First-principles data

formula & space group & system & experiment & theory & remark & result \\
\hline
In-Sn compound In$_{5}$Sn & R32 & - & - & SevenNet-l3i5 (machine-learned potential) & doubtful: it relaxed to a cell whose proportions differ from the given one's by over 8% & V/N 27.7 Å^3/atom \\
Si$_{2}$GeO$_{6}$ & C222 & ε$_{biax}$ = -2% in the (001) plane & - & r²SCAN & - & distance from germanium to the furthest atom in its first coordination sphere 1.723 angstrom; (001) out-of-plane strain 2.422 % \\
In$_{3}$Al$_{2}$BN$_{6}$ & P31m & - & - & PBE & doubtful & low-frequency dielectric constant 13.8 \\
yttrium titanium aluminum carbide (Y$_{3}$Ti$_{3}$Al$_{2}$C$_{2}$) & P4mm & - & - & PBE & - & lattice parameter along the a axis 4.535 angstrom; cell parameter along the c axis 9.126 angstrom; density 4.319 g/cm3; avg. NN distance r$_{NN}$ 2.361 angstrom; smallest first-neighbour distance of yttrium 2.277 angstrom; distance from yttrium to the furthest atom in its first coordination sphere 2.308 angstrom \\
InGaN2 & P63mc & - & In0.5Ga0.5N (alloy, wurtzite, P63mc): band gap 1.75 eV (film, 295 K, optical absorption) & HSE06@PBE & - & theoretical lowest direct band-gap energy E$_{dir}$ 1.271 eV \\
beta-quartz SiO$_{2}$ & - & ε$_{biax}$ = -1% in the (0001) plane & unstrained SiO2 (phase not stated): band gap 9.0 eV (300 K) & HSE06@PBE & - & theoretical VBM–CBM gap 7.39 eV \\
NiCoF$_{2}$Cl$_{2}$ & Cmmm & - & - & PBE & - & V/N 15.2 Å^3/atom \\
lithium silver chloride (Li$_{5}$AgCl$_{6}$) & P$\bar{3}$m1 & -3% strain applied along the [1$\bar{1}$00] axis & - & HSE06@PBE & - & theoretical lowest direct band-gap energy E$_{dir}$ 5.019 eV \\
Mg-Hf-Ag-Tl compound MgHfAgTl & F$\bar{4}$3m & - & - & PBEsol & without LO-TO splitting & top zone-centre optical mode 240 cm-1 \\
tantalum molybdenum sulfide (TaMoS$_{4}$) & - & sheet, isotropic in-plane strain of +4.5% & - & MACE-MPA-0 (machine-learned potential) & - & strain energy E$_{s}$ 50.61 meV per atom; mean in-plane stress (σ$_{xx}$ + σ$_{yy}$)/2 (negative in compression) 5.403 N/m \\
YGaO3 & I4/mcm & - & - & PBE & - & E$_{f}$ -2.59 eV/atom \\
bismuth scandium aluminum oxide (BiScAl$_{2}$O$_{6}$) & I$\bar{4}$2m & at 4 GPa & - & PBE & - & theoretical lowest direct band-gap energy E$_{dir}$ 2.766 eV \\
bismuth telluride (Bi$_{2}$Te$_{3}$) & R$\bar{3}$m & ε$_{biax}$ = +1.6% in the (0001) plane & - & PET-OMAD-S+D3(BJ) (machine-learned potential) & - & minimum optical phonon frequency ω$_{min}$ at the Γ point (imaginary modes negative) 46.81 cm-1 \\
indium telluride (InTe) & P6$_{3}$/mmc & - & - & PBE+D3(BJ) & - & stiffness matrix element C33 35.27 GPa; stiffness matrix element C44 8.82 GPa; Poisson's ratio (Hill) 0.265 \\
cubic PbHfO$_{3}$ & - & input space group Pmmm, No. 47 & - & PBE & doubtful: it includes the strain energy of another functional's geometry & energy relative to the Pm$\bar{3}$m phase 0.04 meV per atom \\
ReTcO6 & P4/mmm & - & - & optB88-vdW & without LO-TO splitting & top zone-centre optical mode 890 cm-1 \\